Relaxed structures from a DFT study of interstitial K in Si2CN4 (Aea2)

They can include metastable forms and reference structures, such as a clean host or a free molecule. Learned potentials proposed many of the starting structures, and made any amorphous part.

A periodic cell (C24KN96Si48, charge -3), relaxed in r2SCAN with forces of up to 0.10 eV/Å left:
169
Lattice="0 -13.9259 0 0 0 -14.5487 10.9346 -6.963 -7.2743" pbc="T T T"
N 10.729 -8.156 -21.595
N 10.262 -17.13 -21.109
Si 7.678 -18.114 -19.42
Si 10.47 -16.82 -19.421
Si 8.73 -9.82 -19.396
N 10.857 -15.172 -19.163
N 8.493 -8.176 -19.153
C 8.272 -6.997 -19.218
N 8.067 -5.814 -19.234
N 8.953 -17.206 -18.708
N 7.481 -10.678 -18.651
N 10.241 -10.22 -18.653
C 6.158 -14.003 -18.572
C 7.405 -14.058 -17.497
Si 8.609 -16.692 -17.085
N 7.861 -15.239 -17.129
N 7.878 -12.942 -16.967
Si 7.594 -11.304 -17.036
Si 4.973 -9.851 -16.973
Si 10.342 -9.833 -16.981
Si 5.995 -4.18 -16.972
N 5.38 -8.211 -16.769
N 10.583 -8.16 -16.717
C 5.477 -7.008 -16.739
C 10.852 -6.98 -16.728
N 5.57 -5.804 -16.651
N 10.201 -17.061 -16.308
N 3.422 -10.129 -16.25
N 7.54 -17.815 -16.245
N 6.12 -10.852 -16.181
N 8.865 -10.34 -16.235
N 4.816 -3.162 -16.207
Si 7.657 -18.143 -14.574
Si 10.365 -16.738 -14.631
K 7.733 -14.181 -14.622
Si 0.564 -11.103 -14.579
Si 8.661 -9.913 -14.589
Si 3.278 -9.773 -14.57
Si 2.195 -4.141 -14.572
Si 4.93 -16.668 -14.511
Si 5.882 -11.28 -14.493
N 0.213 -12.746 -14.356
N 8.257 -8.264 -14.362
C 2.68 -6.969 -14.382
N 2.443 -5.792 -14.38
C 0.012 -0.007 -14.355
N 10.621 -15.072 -14.345
N 2.897 -8.15 -14.336
C 8.147 -7.059 -14.336
N 8.038 -5.855 -14.248
N 5.21 -15.091 -14.105
N 5.428 -12.797 -14.065
N 6.173 -17.705 -13.808
N 8.873 -17.129 -13.831
N 7.487 -10.907 -13.794
N 2.041 -10.701 -13.836
N 10.214 -10.187 -13.822
N 4.796 -10.068 -13.82
N 0.676 -3.783 -13.813
N 3.433 -3.281 -13.815
C 4.819 -13.904 -13.679
C 3.575 -13.835 -12.597
N 3.159 -12.64 -12.267
Si 2.352 -11.23 -12.193
Si 10.385 -9.784 -12.159
Si 3.305 -2.658 -12.201
Si 8.723 -16.783 -12.146
N 3.084 -14.953 -12.106
Si 7.632 -11.134 -12.105
Si 4.913 -9.761 -12.14
Si 0.581 -4.147 -12.125
Si 5.982 -4.126 -12.138
C 10.909 -20.87 -11.97
N 8.361 -15.139 -11.888
N 10.707 -8.133 -11.945
C 0.113 -7.013 -11.903
C 5.476 -6.95 -11.883
N 0.328 -5.821 -11.874
N 5.638 -5.757 -11.864
C 8.182 -13.949 -11.786
N 5.325 -8.144 -11.832
N 8.005 -12.759 -11.711
N 7.513 -17.726 -11.374
N 10.236 -17.107 -11.396
N 0.754 -10.873 -11.435
N 6.138 -10.718 -11.365
N 8.884 -10.167 -11.388
N 3.398 -10.064 -11.381
N 2.063 -3.637 -11.39
N 4.787 -3.168 -11.373
Si 7.657 -18.062 -9.692
Si 4.952 -16.707 -9.719
Si 10.401 -16.739 -9.719
Si 0.509 -11.122 -9.747
Si 5.959 -11.067 -9.694
Si 8.722 -9.791 -9.711
Si 3.237 -9.715 -9.718
Si 2.237 -4.036 -9.733
N 5.391 -15.092 -9.45
N 10.761 -15.1 -9.496
C 5.471 -13.889 -9.468
N 8.376 -8.149 -9.493
C 8.202 -6.957 -9.482
C 2.751 -6.879 -9.488
N 2.627 -5.679 -9.511
N 0.166 -12.758 -9.389
N 5.581 -12.689 -9.415
N 2.88 -8.079 -9.399
N 8.034 -5.764 -9.418
N 8.89 -17.095 -8.964
N 2.013 -10.689 -8.973
N 10.238 -10.147 -8.965
N 0.716 -3.729 -8.955
N 6.15 -17.692 -8.948
N 7.487 -10.723 -8.949
N 4.754 -10.088 -8.943
N 3.449 -3.103 -8.929
Si 8.743 -16.761 -7.273
Si 7.638 -11.12 -7.272
Si 2.198 -11.038 -7.303
Si 4.948 -9.772 -7.254
Si 10.386 -9.793 -7.278
Si 0.573 -4.106 -7.288
Si 5.979 -4.103 -7.262
Si 3.315 -2.739 -7.247
C 8.214 -13.941 -7.063
N 8.057 -12.747 -7.087
C 0.012 -6.943 -7.092
N 8.398 -15.132 -7.005
N 2.896 -15.046 -7.007
C 2.745 -13.851 -7.037
N 2.57 -12.658 -7.019
N 5.378 -8.147 -6.985
C 5.469 -6.942 -7.036
N 0.289 -5.77 -7.045
N 5.563 -5.738 -7.034
N 7.518 -17.728 -6.551
N 0.674 -10.68 -6.564
N 6.12 -10.807 -6.523
N 8.871 -10.159 -6.537
N 3.404 -10.065 -6.535
N 2.071 -3.708 -6.519
N 4.822 -3.089 -6.491
Si 0.531 -11.075 -4.894
Si 5.062 -16.603 -4.776
Si 6 -11.247 -4.815
Si 3.293 -9.757 -4.843
Si 2.262 -4.066 -4.842
N 0.166 -12.716 -4.673
N 2.956 -8.107 -4.572
C 2.783 -6.911 -4.613
N 2.602 -5.716 -4.602
N 5.584 -15.122 -4.383
N 5.78 -12.824 -4.45
N 6.156 -17.832 -4.118
N 2.026 -10.696 -4.13
N 4.772 -10.207 -4.105
N 0.71 -3.73 -4.123
N 3.472 -3.098 -4.095
Si 2.209 -11.084 -2.458
Si 0.55 -4.109 -2.451
Si 3.318 -2.782 -2.412
C 2.749 -13.904 -2.202
N 2.55 -12.716 -2.243
C 0.004 -6.943 -2.25
N 0.174 -5.751 -2.237
N 2.907 -15.094 -2.102
N 0.686 -10.738 -1.714
N 2.054 -3.753 -1.701

A periodic cell (C12KN48Si24, charge -3), relaxed in r2SCAN with forces of up to 0.25 eV/Å left:
85
Lattice="10.9346 0 0 5.4673 -6.963 -7.2743 5.4673 6.963 -7.2743" pbc="T T T"
C 11.026 0.001 -14.347
C 16.551 -0.007 -14.327
N 13.333 1.189 -11.962
C 13.556 0.003 -11.912
C 19.048 0.024 -11.899
N 18.912 1.228 -11.933
N 13.764 -1.185 -11.814
N 19.174 -1.179 -11.819
Si 7.665 -4.106 -9.708
Si 13.119 -4.134 -9.734
Si 10.39 -2.787 -9.718
Si 15.852 -2.799 -9.73
Si 11.499 2.865 -9.72
Si 16.961 2.862 -9.711
Si 8.761 4.121 -9.65
Si 14.206 4.116 -9.696
N 11.056 1.231 -9.572
N 16.524 1.226 -9.591
N 16.267 -1.171 -9.479
C 10.938 0.032 -9.52
C 16.398 0.027 -9.543
N 10.815 -1.167 -9.446
N 11.605 -3.778 -8.967
N 17.075 -3.773 -8.974
N 8.863 -3.103 -8.964
N 14.335 -3.144 -8.974
N 7.559 3.116 -8.938
N 13.021 3.119 -8.94
N 10.29 3.81 -8.936
N 15.741 3.818 -8.948
Si 6.021 -4.119 -7.289
Si 11.496 -4.116 -7.282
Si 8.749 -2.665 -7.255
Si 14.245 -2.689 -7.279
Si 10.46 4.143 -7.254
Si 15.909 4.148 -7.262
Si 7.765 2.704 -7.211
Si 13.245 2.706 -7.234
N 5.79 -5.782 -7.09
N 11.312 -5.787 -7.044
N 14.054 -1.075 -7.021
N 5.35 5.781 -7.005
N 10.877 5.771 -7.004
N 8.523 -1.076 -6.934
N 13.813 1.216 -6.855
N 8.296 1.229 -6.763
C 14.445 0.098 -6.574
N 6.216 3.206 -6.561
N 11.686 3.164 -6.555
N 8.906 3.899 -6.554
N 7.511 -3.69 -6.542
N 12.982 -3.652 -6.53
N 10.222 -3.285 -6.543
N 15.696 -3.289 -6.531
N 14.357 3.901 -6.549
C 8.853 0.089 -6.43
C 4.702 0.115 -5.387
C 10.059 0.08 -5.299
N 5.114 1.282 -4.976
Si 7.625 -4.091 -4.873
Si 13.124 -4.064 -4.864
Si 4.903 -2.666 -4.912
Si 10.325 -2.727 -4.91
N 10.636 1.208 -4.93
Si 5.863 2.727 -4.928
Si 11.315 2.701 -4.925
Si 8.676 4.139 -4.869
Si 14.141 4.142 -4.863
N 10.438 -1.085 -4.795
N 5.06 -1.032 -4.847
K 12.856 -0.353 -4.557
N 6.146 -3.633 -4.104
N 11.634 -3.623 -4.097
N 8.895 -3.266 -4.077
N 3.412 -3.138 -4.071
N 7.439 3.14 -4.139
N 12.918 3.09 -4.136
N 4.741 3.837 -4.11
N 10.212 3.811 -4.119
N 8.319 -1.209 -2.189
C 8.181 -0.009 -2.219
N 8.041 1.191 -2.172
N 2.62 1.214 -2.082
N 2.907 -1.189 -2.022
C 2.795 0.018 -2.019

A periodic cell (C12KN48Si24, charge -3), relaxed in r2SCAN with forces of up to 0.29 eV/Å left:
85
Lattice="10.9346 0 0 5.4673 -6.963 -7.2743 5.4673 6.963 -7.2743" pbc="T T T"
C 11.013 -0.007 -14.213
N 19.21 -1.256 -11.859
C 19.027 -0.06 -11.874
N 13.601 1.268 -11.86
N 13.826 -1.141 -11.751
C 13.722 0.064 -11.84
N 18.847 1.135 -11.827
Si 7.664 -4.195 -9.681
Si 10.379 -2.821 -9.684
Si 15.886 -2.82 -9.668
Si 11.526 2.817 -9.678
Si 16.938 2.864 -9.663
Si 8.748 4.056 -9.662
Si 13.134 -4.214 -9.62
Si 14.188 4.312 -9.567
N 10.638 -1.165 -9.503
C 10.927 0.001 -9.528
N 11.222 1.166 -9.525
N 16.473 1.228 -9.47
N 16.257 -1.179 -9.372
C 16.378 0.024 -9.443
N 17.097 -3.802 -8.91
N 11.63 -3.686 -8.939
N 8.874 -3.205 -8.939
N 14.373 -3.192 -8.921
N 7.544 3.101 -8.896
N 13.051 3.118 -8.949
N 10.25 3.687 -8.945
N 15.758 3.86 -8.893
N 11.369 5.681 -7.519
Si 11.495 -4.314 -7.308
Si 13.165 2.826 -7.262
Si 10.566 4.283 -7.321
N 11.324 -5.945 -7.24
Si 6.045 -4.125 -7.225
Si 14.194 -2.847 -7.248
Si 8.823 -2.749 -7.239
Si 7.873 2.716 -7.196
Si 15.956 4.126 -7.213
N 13.868 -1.205 -6.998
N 8.633 -1.117 -7.005
C 13.673 -0.014 -7.013
N 13.498 1.177 -6.977
N 5.722 -5.774 -6.933
N 8.421 1.2 -6.859
N 5.382 5.76 -6.864
C 9.048 0.063 -6.603
N 12.99 -3.797 -6.492
N 7.527 -3.672 -6.482
N 10.249 -3.42 -6.502
N 15.719 -3.197 -6.492
N 6.26 3.131 -6.499
N 11.694 3.233 -6.513
N 14.43 3.725 -6.49
N 8.973 3.97 -6.538
C 10.309 0.072 -5.462
N 10.718 -1.082 -4.976
N 10.661 1.239 -4.993
Si 10.417 -2.707 -4.923
Si 11.359 2.708 -4.908
Si 13.087 -4.163 -4.826
Si 7.747 -4.044 -4.809
Si 4.917 -2.855 -4.818
Si 6.035 2.837 -4.827
Si 14.159 4.071 -4.828
Si 8.775 4.188 -4.84
N 5.173 -1.178 -4.581
C 5.304 0.022 -4.613
N 5.554 1.203 -4.57
K 7.993 -0.174 -4.243
N 6.201 -3.729 -4.077
N 11.62 -3.68 -4.055
N 3.431 -3.271 -4.072
N 7.558 3.148 -4.069
N 12.95 3.051 -4.101
N 4.776 3.777 -4.093
N 10.278 3.822 -4.066
N 8.898 -3.015 -4.028
N 2.924 -1.253 -2.182
C 2.732 -0.062 -2.165
N 2.539 1.129 -2.098
N 7.948 1.156 -1.997
N 8.257 -1.134 -1.846
C 7.629 -0.02 -1.486
C 6.362 -0.087 -0.467

A periodic cell (C12KN48Si24, atomic moments summing to 0.6 μB), relaxed in r2SCAN with forces of up to 0.12 eV/Å left:
85
Lattice="10.9346 0 0 5.4673 -6.963 -7.2743 5.4673 6.963 -7.2743" pbc="T T T"
C 11.362 -0.009 -14.298
C 16.397 -0.016 -14.33
N 13.943 -1.158 -11.88
C 13.685 0.017 -11.903
N 19.273 -1.192 -11.756
N 13.451 1.197 -11.84
C 19.126 0.003 -11.684
N 18.984 1.203 -11.704
Si 7.688 -4.13 -9.697
Si 13.152 -4.114 -9.749
Si 10.429 -2.805 -9.7
Si 15.892 -2.821 -9.701
Si 11.483 2.832 -9.713
Si 16.934 2.835 -9.695
Si 14.211 4.122 -9.736
Si 8.745 4.167 -9.7
C 10.979 0.007 -9.472
C 16.382 0.015 -9.462
N 11.111 1.204 -9.455
N 10.844 -1.191 -9.427
N 16.201 -1.177 -9.443
N 16.56 1.208 -9.426
N 11.646 -3.796 -8.961
N 17.117 -3.762 -8.954
N 8.911 -3.151 -8.959
N 14.372 -3.199 -8.95
N 7.524 3.192 -8.96
N 12.997 3.183 -8.951
N 10.261 3.789 -8.959
N 15.715 3.81 -8.964
Si 5.996 -4.186 -7.278
Si 11.482 -4.145 -7.285
Si 8.746 -2.81 -7.28
Si 14.213 -2.828 -7.272
Si 7.676 2.832 -7.284
Si 13.177 2.822 -7.273
Si 10.427 4.115 -7.284
Si 15.911 4.244 -7.287
K 13.929 -6.744 -7.067
C 13.673 -0.01 -7.051
N 16.172 5.852 -7.083
N 11.114 -5.785 -7.032
N 5.474 -5.749 -7.045
N 8.404 -1.181 -6.994
N 13.742 -1.217 -7.017
C 8.223 0.011 -7.038
N 8.047 1.203 -7.02
N 13.595 1.195 -7.029
N 10.844 5.746 -7.017
N 13.021 -3.868 -6.521
N 7.531 -3.781 -6.543
N 10.276 -3.177 -6.541
N 15.739 -3.128 -6.54
N 6.161 3.193 -6.549
N 11.645 3.151 -6.528
N 8.909 3.794 -6.54
N 14.364 3.841 -6.529
Si 7.665 -4.143 -4.875
Si 4.95 -2.782 -4.866
Si 10.415 -2.827 -4.861
Si 6.009 2.857 -4.877
Si 8.768 4.173 -4.87
Si 13.157 -4.133 -4.811
Si 11.487 2.805 -4.846
Si 14.215 4.147 -4.841
N 5.304 -1.152 -4.591
N 10.768 -1.203 -4.585
C 5.479 0.04 -4.62
C 10.948 -0.012 -4.613
N 5.656 1.232 -4.581
N 11.122 1.179 -4.58
N 11.631 -3.786 -4.106
N 6.166 -3.747 -4.109
N 8.909 -3.21 -4.127
N 3.435 -3.144 -4.106
N 13.004 3.168 -4.108
N 7.516 3.252 -4.129
N 4.799 3.816 -4.104
N 10.27 3.782 -4.107
C 8.168 -0.008 -2.454
N 8.044 1.19 -2.373
N 8.292 -1.201 -2.326
C 2.768 0.022 -2.17
N 2.937 -1.171 -2.146
N 2.624 1.218 -2.148

A periodic cell (C12KN48Si24, atomic moments summing to 0.5 μB), relaxed in r2SCAN with forces of up to 0.15 eV/Å left:
85
Lattice="10.9346 0 0 5.4673 -6.963 -7.2743 5.4673 6.963 -7.2743" pbc="T T T"
C 16.414 0.006 -14.316
C 11.108 -0.037 -13.759
C 13.704 0.025 -11.874
C 19.121 -0.021 -11.871
N 13.557 1.221 -11.859
N 13.904 -1.163 -11.8
N 19.25 -1.218 -11.835
N 18.97 1.175 -11.831
Si 7.696 -4.126 -9.687
Si 13.14 -4.125 -9.705
Si 10.417 -2.805 -9.702
Si 15.904 -2.833 -9.673
Si 11.478 2.818 -9.704
Si 16.925 2.826 -9.675
Si 8.748 4.131 -9.698
Si 14.198 4.132 -9.693
C 10.946 0.006 -9.481
N 11.066 1.204 -9.451
N 10.823 -1.192 -9.44
N 16.309 -1.207 -9.401
C 16.415 -0.003 -9.43
N 16.52 1.202 -9.397
N 13 3.145 -8.951
N 10.262 3.791 -8.95
N 17.098 -3.859 -8.934
N 11.63 -3.782 -8.948
N 14.375 -3.192 -8.942
N 8.897 -3.141 -8.947
N 7.517 3.188 -8.943
N 15.732 3.857 -8.943
Si 11.481 -4.145 -7.273
Si 8.751 -2.786 -7.268
Si 14.218 -2.836 -7.263
Si 13.145 2.802 -7.27
Si 7.675 2.851 -7.259
Si 10.416 4.155 -7.276
Si 6.009 -4.213 -7.209
Si 15.87 4.237 -7.227
N 11.08 -5.761 -7.009
N 13.807 -1.216 -7.013
N 8.448 -1.147 -7.006
C 8.251 0.042 -7.029
C 13.642 -0.023 -7.036
N 8.067 1.232 -6.985
N 13.462 1.168 -6.992
N 10.812 5.772 -7.022
N 16.098 5.85 -6.998
N 5.657 -5.784 -6.886
N 12.996 -3.806 -6.517
N 7.536 -3.735 -6.519
N 10.268 -3.175 -6.531
N 15.734 -3.161 -6.52
N 6.16 3.203 -6.528
N 11.629 3.188 -6.53
N 8.9 3.824 -6.517
N 14.355 3.755 -6.517
Si 7.685 -4.129 -4.857
Si 10.421 -2.843 -4.859
Si 6.009 2.839 -4.858
Si 11.478 2.839 -4.861
Si 14.204 4.136 -4.852
Si 13.15 -4.167 -4.839
Si 4.945 -2.807 -4.848
C 10.954 -0.004 -4.761
Si 8.75 4.175 -4.835
N 11.07 1.195 -4.672
N 5.27 -1.171 -4.573
N 10.832 -1.2 -4.646
C 5.468 0.018 -4.614
N 5.662 1.207 -4.586
N 6.177 -3.756 -4.094
N 11.634 -3.79 -4.085
N 3.43 -3.187 -4.095
N 8.909 -3.163 -4.097
N 7.522 3.205 -4.1
N 12.989 3.157 -4.093
N 4.783 3.785 -4.095
N 10.264 3.778 -4.083
N 2.914 -1.19 -2.16
N 8.245 -1.211 -2.211
C 2.839 0.013 -2.2
C 8.076 -0.017 -2.23
N 2.665 1.207 -2.179
N 8.028 1.19 -2.19
K 10.88 0.098 -2.02

A periodic cell (C12KN48Si24, charge -2, atomic moments summing to 0.7 μB), relaxed in r2SCAN with forces of up to 0.27 eV/Å left:
85
Lattice="10.9346 0 0 5.4673 -6.963 -7.2743 5.4673 6.963 -7.2743" pbc="T T T"
C 10.889 0.045 -14.303
C 15.732 0.001 -13.731
C 14.497 0.057 -12.692
N 14.007 1.232 -12.394
N 14.041 -1.052 -12.173
N 19.341 -1.204 -11.791
C 19.165 -0.008 -11.729
N 18.981 1.186 -11.7
N 11.649 2.98 -11.405
Si 13.055 -4.258 -9.765
Si 14.029 4.214 -9.771
Si 7.608 -4.126 -9.676
Si 10.399 -2.921 -9.685
Si 15.761 -2.813 -9.69
Si 11.449 2.745 -9.696
Si 16.837 2.884 -9.697
Si 8.731 4.155 -9.686
N 10.807 -1.279 -9.52
C 10.939 -0.082 -9.466
C 16.234 0.049 -9.465
N 16.435 1.243 -9.455
N 16.032 -1.144 -9.419
N 11.06 1.118 -9.355
N 7.441 3.225 -8.962
N 15.614 3.89 -8.964
N 11.566 -3.899 -8.893
N 17.036 -3.715 -8.941
N 14.291 -3.308 -8.921
N 8.855 -3.183 -8.947
N 12.958 3.105 -8.93
N 10.231 3.749 -8.936
Si 5.952 -4.061 -7.259
Si 14.126 -2.888 -7.254
Si 8.724 -2.808 -7.27
Si 7.584 2.81 -7.293
Si 13.087 2.781 -7.256
Si 15.807 4.16 -7.269
K 13.256 6.762 -7.292
Si 11.355 -4.303 -7.199
Si 10.343 4.19 -7.24
C 8.128 -0.008 -7.105
N 7.839 1.155 -7.145
N 5.576 -5.722 -7.034
N 13.644 -1.261 -7.038
N 8.42 -1.172 -7.03
C 13.575 -0.054 -7.014
N 16.123 5.819 -6.972
N 13.487 1.153 -6.942
N 10.662 5.792 -6.909
N 10.872 -5.833 -6.783
N 12.957 -3.929 -6.495
N 7.457 -3.707 -6.543
N 10.248 -3.124 -6.535
N 15.676 -3.108 -6.485
N 6.072 3.165 -6.525
N 11.58 3.178 -6.511
N 8.839 3.667 -6.54
N 14.282 3.812 -6.511
Si 7.758 -4.295 -4.926
Si 10.361 -2.827 -4.851
Si 8.701 4.252 -4.911
Si 13.147 -4.133 -4.795
Si 5.057 -2.752 -4.781
Si 6.011 2.699 -4.824
Si 11.399 2.831 -4.837
Si 14.182 4.092 -4.808
C 10.86 0.004 -4.588
N 11.052 1.195 -4.582
N 10.677 -1.186 -4.54
N 5.839 1.064 -4.526
N 5.643 -1.245 -4.359
N 11.621 -3.74 -4.09
N 8.883 -3.258 -4.11
N 3.453 -3.137 -4.093
N 12.918 3.184 -4.081
N 7.455 3.364 -4.1
N 4.729 3.641 -4.081
N 10.189 3.789 -4.086
C 6.21 -0.09 -4.03
C 7.407 -0.098 -2.939
N 7.861 -1.261 -2.513
N 7.844 1.052 -2.462
C 2.699 0.014 -2.163
N 2.914 -1.171 -2.126
N 2.459 1.197 -2.139

A periodic cell (C12KN48Si24, charge +1), relaxed in HSE06:
85
Lattice="10.9346 0 0 5.4673 -6.963 -7.2743 5.4673 6.963 -7.2743" pbc="T T T"
C 10.832 -0.005 -14.329
K 13.645 -0.042 -14.311
C 16.483 -0.006 -14.329
N 19.304 -1.196 -11.879
C 19.128 -0.012 -11.905
N 18.95 1.171 -11.886
N 13.504 1.177 -11.752
N 13.827 -1.201 -11.721
C 13.667 -0.011 -11.674
Si 13.138 -4.159 -9.692
Si 7.668 -4.129 -9.724
Si 10.399 -2.818 -9.699
Si 15.876 -2.827 -9.696
Si 11.452 2.81 -9.696
Si 16.93 2.802 -9.699
Si 8.726 4.111 -9.729
Si 14.19 4.141 -9.693
C 10.906 0.001 -9.46
C 16.426 -0.017 -9.457
N 10.753 -1.188 -9.438
N 16.269 -1.206 -9.44
N 11.059 1.19 -9.435
N 16.582 1.172 -9.427
N 11.622 -3.781 -8.951
N 12.967 3.172 -8.951
N 15.705 3.763 -8.951
N 17.096 -3.804 -8.949
N 8.887 -3.2 -8.94
N 14.361 -3.188 -8.949
N 7.505 3.192 -8.939
N 10.231 3.787 -8.948
Si 5.984 -4.148 -7.275
Si 11.47 -4.126 -7.278
Si 8.717 -2.827 -7.266
Si 14.2 -2.815 -7.277
Si 7.677 2.814 -7.267
Si 13.127 2.799 -7.278
Si 10.408 4.135 -7.275
Si 15.856 4.111 -7.279
N 5.58 -5.786 -7.029
N 11.106 -5.774 -7.015
N 8.301 -1.204 -6.999
N 13.828 -1.194 -7.011
C 8.198 -0.006 -7.029
C 13.662 -0.008 -7.042
N 8.095 1.192 -7.007
N 13.493 1.177 -7.018
N 5.287 5.762 -7.027
N 10.797 5.776 -7.041
N 7.528 -3.871 -6.52
N 12.98 -3.784 -6.531
N 10.234 -3.189 -6.521
N 15.721 -3.175 -6.531
N 6.16 3.178 -6.521
N 11.608 3.165 -6.529
N 14.348 3.765 -6.529
N 8.864 3.86 -6.516
Si 13.129 -4.165 -4.861
Si 4.933 -2.824 -4.854
Si 11.463 2.804 -4.853
Si 14.2 4.142 -4.859
Si 7.666 -4.147 -4.813
Si 10.405 -2.819 -4.845
Si 5.989 2.8 -4.847
Si 8.73 4.127 -4.807
N 5.298 -1.201 -4.575
N 10.78 -1.194 -4.595
C 5.457 -0.014 -4.619
C 10.934 -0.006 -4.618
N 5.609 1.175 -4.605
N 11.093 1.181 -4.583
N 6.147 -3.791 -4.099
N 11.622 -3.792 -4.099
N 3.429 -3.226 -4.113
N 8.887 -3.177 -4.098
N 7.507 3.154 -4.098
N 12.969 3.197 -4.112
N 4.773 3.773 -4.099
N 10.249 3.769 -4.097
C 2.732 -0.007 -2.418
N 2.869 -1.195 -2.321
N 2.593 1.179 -2.289
C 8.196 -0.009 -2.181
N 8.037 1.179 -2.151
N 8.355 -1.197 -2.149

A periodic cell (C12KN48Si24, net moment 1 μB), relaxed in HSE06:
85
Lattice="10.9346 0 0 5.4673 -6.963 -7.2743 5.4673 6.963 -7.2743" pbc="T T T"
K 13.659 -0.015 -14.417
C 10.828 0 -14.313
C 16.495 -0.016 -14.313
N 19.328 -1.191 -11.872
C 19.131 -0.009 -11.898
N 18.933 1.172 -11.881
N 13.826 -1.198 -11.755
N 13.502 1.179 -11.766
C 13.664 -0.009 -11.714
Si 7.682 -4.222 -9.713
Si 13.136 -4.154 -9.689
Si 10.386 -2.834 -9.696
Si 15.885 -2.827 -9.69
Si 11.441 2.808 -9.691
Si 16.941 2.816 -9.695
Si 14.19 4.137 -9.687
Si 8.712 4.205 -9.714
C 10.92 -0.013 -9.463
C 16.41 -0.005 -9.463
N 10.765 -1.202 -9.445
N 16.246 -1.192 -9.443
N 11.082 1.175 -9.435
N 16.565 1.185 -9.437
N 11.62 -3.788 -8.946
N 17.098 -3.794 -8.947
N 8.876 -3.196 -8.948
N 14.361 -3.188 -8.947
N 7.516 3.182 -8.949
N 12.965 3.171 -8.948
N 10.23 3.776 -8.946
N 15.707 3.77 -8.946
Si 5.982 -4.15 -7.284
Si 11.466 -4.136 -7.272
Si 8.711 -2.834 -7.278
Si 14.199 -2.82 -7.272
Si 7.681 2.819 -7.281
Si 13.129 2.804 -7.273
Si 10.409 4.133 -7.283
Si 15.86 4.119 -7.273
N 5.545 -5.778 -7.007
N 11.108 -5.782 -7.002
N 8.303 -1.206 -7.004
N 13.827 -1.195 -7.018
C 8.197 -0.008 -7.034
C 13.664 -0.008 -7.041
N 8.09 1.19 -7.014
N 13.5 1.178 -7.024
N 5.284 5.765 -7.011
N 10.842 5.762 -7.015
N 7.515 -3.853 -6.515
N 12.977 -3.785 -6.524
N 10.23 -3.193 -6.522
N 15.717 -3.176 -6.529
N 6.163 3.177 -6.522
N 11.611 3.16 -6.528
N 8.875 3.836 -6.513
N 14.35 3.768 -6.522
Si 7.661 -4.144 -4.818
Si 13.135 -4.15 -4.846
Si 4.929 -2.827 -4.848
Si 10.399 -2.816 -4.847
Si 5.994 2.797 -4.847
Si 11.465 2.808 -4.848
Si 8.734 4.127 -4.815
Si 14.193 4.132 -4.844
N 5.336 -1.209 -4.596
N 10.756 -1.188 -4.607
C 5.473 -0.019 -4.621
C 10.919 0 -4.621
N 5.636 1.169 -4.607
N 11.057 1.189 -4.595
N 6.145 -3.8 -4.094
N 11.617 -3.783 -4.099
N 3.427 -3.207 -4.108
N 8.884 -3.18 -4.091
N 7.509 3.161 -4.093
N 12.966 3.186 -4.108
N 4.776 3.763 -4.099
N 10.25 3.78 -4.093
C 2.734 -0.006 -2.672
C 8.196 -0.009 -2.182
N 8.032 1.178 -2.154
N 2.893 -1.166 -2.148
N 8.36 -1.196 -2.15
N 2.566 1.15 -2.142

A periodic cell (C12KN48Si24, charge -1), relaxed in HSE06:
85
Lattice="10.9346 0 0 5.4673 -6.963 -7.2743 5.4673 6.963 -7.2743" pbc="T T T"
C 10.845 -0.046 -14.293
C 16.447 -0.019 -14.302
N 19.367 -1.184 -11.878
C 19.05 -0.033 -11.924
N 18.714 1.113 -11.935
N 13.749 -1.244 -11.771
C 13.605 -0.05 -11.768
N 13.46 1.143 -11.821
Si 8.754 4.231 -9.756
Si 7.799 -4.277 -9.75
Si 13.123 -4.197 -9.67
Si 15.918 -2.892 -9.673
Si 10.389 -2.816 -9.689
Si 11.434 2.825 -9.692
Si 16.955 2.806 -9.675
Si 14.19 4.102 -9.664
C 16.474 -0.052 -9.453
N 11.093 1.181 -9.479
N 10.746 -1.187 -9.365
N 16.282 -1.24 -9.432
C 10.917 -0.003 -9.447
N 16.668 1.136 -9.439
N 17.143 -3.906 -8.958
N 11.624 -3.763 -8.925
N 8.88 -3.175 -8.923
N 14.383 -3.246 -8.935
N 12.953 3.16 -8.925
N 7.497 3.286 -8.914
N 10.221 3.749 -8.908
N 15.691 3.702 -8.911
Si 5.969 -4.168 -7.267
Si 11.448 -4.133 -7.266
Si 8.695 -2.832 -7.262
Si 14.203 -2.845 -7.266
Si 7.65 2.81 -7.259
Si 13.119 2.79 -7.252
Si 10.385 4.11 -7.251
Si 15.872 4.05 -7.231
N 13.78 -1.218 -7.065
C 13.645 -0.028 -7.055
N 8.126 1.182 -7.088
N 5.539 -5.815 -6.979
N 11.051 -5.784 -7.024
N 8.269 -1.216 -6.955
C 8.186 -0.017 -7.036
N 13.491 1.161 -7.014
N 5.333 5.715 -7.019
N 10.797 5.755 -6.984
N 7.512 -3.88 -6.516
N 12.962 -3.798 -6.518
N 10.216 -3.194 -6.503
N 15.723 -3.161 -6.511
N 6.127 3.063 -6.467
N 11.598 3.146 -6.506
N 8.85 3.815 -6.487
N 14.34 3.756 -6.505
Si 7.634 -4.157 -4.812
Si 13.093 -4.184 -4.843
Si 10.374 -2.826 -4.827
Si 4.893 -2.732 -4.798
Si 5.886 2.611 -4.752
Si 11.465 2.811 -4.822
Si 8.674 4.067 -4.786
Si 14.213 4.138 -4.827
N 10.695 -1.184 -4.594
C 10.922 -0.007 -4.588
N 11.137 1.171 -4.543
N 5.095 -1.152 -4.435
N 5.333 1.144 -4.322
N 6.142 -3.752 -4.084
N 11.596 -3.772 -4.076
N 3.422 -3.354 -4.091
N 8.874 -3.22 -4.069
N 7.478 3.056 -4.078
N 12.949 3.239 -4.094
N 10.217 3.744 -4.077
N 4.799 3.843 -4.097
C 4.752 0.022 -3.991
C 3.515 0.051 -2.909
N 3.034 1.207 -2.512
N 3.069 -1.085 -2.41
N 8.405 -1.221 -2.133
C 8.189 -0.042 -2.133
N 7.987 1.138 -2.055
K 2.686 0.008 -0.105
